DFT results

| formula | space group | measured | theory | computed energy gap [eV] |
|---|---|---|---|---|
| NbZrN | P4/mmm | - | r²SCAN | 0.00 |
| triclinic TaBiO<sub>4</sub> | - | band gap 2.77 eV (powder, UV-visible diffuse reflectance) | HSE | 4.27 |
| BiIn<sub>2</sub>PtBa<sub>2</sub>As<sub>2</sub> | P3m1 | - | r2SCAN+rVV10 | 0.00 |
| TiRu<sub>2</sub>Ge | P4/mmm | - | r2SCAN+rVV10 | 0.00 |
| Mo<sub>3</sub>Ag<sub>2</sub>Te<sub>6</sub> | C2/m | - | r2SCAN+rVV10 | 0.00 |
| Hg<sub>3</sub>SrB<sub>4</sub>O<sub>10</sub> | P1 | - | HSE | 3.78 |
| InBa<sub>11</sub>Sb<sub>2</sub>As<sub>7</sub> | Iba2 | - | HSE | 1.39 |
| AlRa<sub>3</sub>N<sub>3</sub> | P6<sub>3</sub>/m | - | r²SCAN | 0.07 |